TlO3Cl (R3m): calculated and measured properties

Lattice constant a: experiment: 6.06 Å (G0_7); 6.061 Å (KBrO3 type) | calculated: r²SCAN 6.037 Å
Density: experiment: 5.5 g/cm³ (trigonal) | calculated: r²SCAN 5.59 g/cm³; HSE 4.97 g/cm³
Lattice constant c: experiment: 8.098 Å (298 K, X-ray powder diffraction) | calculated: r²SCAN 8.03 Å